Calculated properties

r2SCAN+rVV10 gives trigonal Nb₃TeI₇ (space group P3m1) a volume of 32.2 Å³ per atom. r2SCAN+rVV10 predicts that monoclinic Li₂TeO₄ (space group P2₁/c) (no spin) has a volume of 10.3 Å³ per atom. Experiment gives Li2TeO4 (P4122) a volume of 10.82 Å³/atom (diffraction). r²SCAN predicts that tetragonal ThAu₂Si₂ (space group I4/mmm) has a volume of 19.1 Å³ per atom. r2SCAN+rVV10 predicts that tetragonal LaSb₂Se (space group P4/nmm) has a volume of 28.0 Å³ per atom. r²SCAN predicts that orthorhombic FeCu (space group Cmme) has a volume of 11.7 Å³ per atom. r2SCANh predicts that calcite-type AlBO₃ (space group R3̄c) has a volume of 7.8 Å³ per atom. Experimentally, it has a volume of 7.91 Å³/atom (diffraction). r2SCAN+rVV10 predicts that monoclinic K₂Sn₂O₃ (space group C2/m) has a volume of 20.4 Å³ per atom. In experiments on K2Sn2O3 (R-3m), the volume is 21.28 Å³/atom (diffraction). r2SCAN+rVV10 predicts that monoclinic Rb₃Zr₂I₆Br (space group C2/c) has a volume of 39.1 Å³ per atom.